Calculated properties

compound	space group	case	method	remark	result	lab value
PbCdLi2O4	P2/m	-	r2SCAN0	-	calculated bandgap 3.01 eV	-
AlWSe4	Cmmm	-	r2SCAN+rVV10	-	heat of formation -0.37 eV/atom	-
Cd2Hg2Zn4SeS7	Pm	-	DFT (PBEsol)	-	CBM effective mass 0.09 m_0	-
PdCo5	P4/mmm	(110) biaxial strain, ε = +3%	SevenNet-l3i5 (machine-learned potential)	-	volume per atom 12.0 Å³/atom	-
Co3Si2	R-3m	-	DFT (PBEsol)	-	volume per atom 11.5 Å³/atom	-
CrPtGa	P3m1	-	DFT (PBEsol)	doubtful; without LO-TO splitting	highest-frequency Γ mode without LO–TO splitting 258 cm-1	-
Al4PtCo3	Pmmm	-	r2SCAN meta-GGA	doubtful: a missing or small moment may come from starting with too little spin, or none	heat of formation -0.62 eV/atom	-
Zn2Hg2S3Te	R3m	in the Cd2Zn2S3Te lattice	r2SCAN meta-GGA	-	mean distance to the closest neighbouring atom 2.438 Å; mean bond length between the Hg site and its 4 nearest neighbours 2.652 Å	-
SrBa3Ge2O6	P-3m1	-	rMS-RPBEl	-	calculated bandgap 2.56 eV	-
Zr4N3	Cmmm	(001) biaxial strain, ε = +2.4%	r2SCAN meta-GGA	-	volume per atom 14.3 Å³/atom	-
HfO2	Pbca	-	TPSS	-	volume per atom 13.1 Å³/atom	volume 11.04 Å³/atom (diffraction)
BeCu2PbS4	I-42m	-	DFT (PBEsol)	-	volume per atom 18.6 Å³/atom	-
famatinite-type Cu3SbSe4	-	ε = +2% along [001], all other strain components zero	r2SCAN meta-GGA	-	mean distance to the closest neighbouring atom 2.443 Å; minimum distance from Se to its nearest neighbors 2.416 Å; largest Se–ligand distance in the first coordination shell 2.624 Å	-
SnGeSeTe	R3m	-	MACE-MPA-0 (machine-learned potential)	-	second-order elastic constant C44 15.94 GPa; ν (Hill average) 0.294; polycrystalline longitudinal sound velocity 2.838 km/s; isotropic aggregate VS 1.534 km/s; Debye temperature (elastic) 166.6 K	-
thoreaulite (SnTa2O6)	-	under an applied pressure of 5 GPa	r2SCAN meta-GGA	-	mh* (harmonic average over directions) 1.105 m_0	-
La6SbBi5	C2/m	[100] axis strained uniaxially by +0.75%	vdW-DF	-	electronic density of states near the Fermi level (within about 0.4 eV) 0.192 states/eV per atom	-
Pt2In3	P-3m1	-	HSE12s	-	calculated bandgap 0.00 eV	-
Ag9Cr2Ti	P4/mmm	in the TiCr2Pt9 lattice	DFT (PBEsol)	-	isotropic aggregate VS 2.210 km/s; Debye temperature (elastic) 304.6 K	-
Pd3PtGe2	P-6m2	-	r2SCAN meta-GGA	-	electronic density of states near the Fermi level (within about 0.2 eV) 0.448 states/eV per atom	-
AuRuTi4	P4/mmm	[001] axis strained uniaxially by +2.4%	r2SCAN meta-GGA	-	a-axis lattice constant 3.020 Å; c lattice constant 10.70 Å; density 8.333 g/cm3; mean distance to the closest neighbouring atom 2.746 Å; minimum distance from Ru to its nearest neighbors 2.644 Å; largest Ru–ligand distance in the first coordination shell 2.644 Å	-
Fe3CoNi12	P4/mmm	-	HSE06 hybrid DFT	-	volume per atom 11.2 Å³/atom	-
Cs2La2SSe3	P3m1	-	HSE06 hybrid DFT	-	calculated bandgap 3.02 eV	-
FeF3	Pm-3m	↑↓↑↓ spin order	LDA (VWN)	-	electronic density of states near the Fermi level (within about 0.4 eV) 0.332 states/eV per atom; largest local magnetic moment (spin contribution) 3.901 μ_B; energy referenced to the calculation started from parallel spins -91.22 meV per Fe atom	FeF3 (Fd-3m): ordered moment 3.32 μB (for Fe, by neutron scattering)
BiSn3InAu3	Pmmm	-	DFT (PBEsol)	-	heat of formation -0.07 eV/atom	-
Mn6HgTe7	I-4m2	-	MS1	-	largest local magnetic moment (spin contribution) 4.500 μ_B	-
SnCa3F2	Cmcm	under an applied pressure of 0.5 GPa	SevenNet-l3i5 (machine-learned potential)	-	volume per atom 22.7 Å³/atom	-
Cr2Hf3C4N	R3m	-	r2SCAN meta-GGA	-	electronic density of states near the Fermi level (within about 0.2 eV) 0.293 states/eV per atom; electron spin polarization in an energy window around EF 66.44 %; largest local magnetic moment (spin contribution) 2.477 μ_B	-
β-MoSi2	P6222	+3% uniaxial strain along [0001]	DFT (PBEsol)	-	volume per atom 13.4 Å³/atom	unstrained MoSi2 (I4/mmm): volume 13.42 Å³/atom (diffraction)
tetragonal Mn2Ca3O7	-	-	DFT (PBEsol)	not the ground state	electronic density of states near the Fermi level (within about 0.4 eV) 0.340 states/eV per atom; electron spin polarization in an energy window around EF 89.99 %; largest local magnetic moment (spin contribution) 2.390 μ_B	-
C6H6IN	P21/m	-	HSE06+D3	-	calculated minimum direct band gap 4.712 eV	-
InSiO3	P-31m	-	DD-r2SCANH	-	calculated bandgap 4.44 eV	-
α-BiF3	-	-	r2SCAN meta-GGA	-	volume per atom 11.6 Å³/atom	volume 12.09 Å³/atom (295 K, diffraction)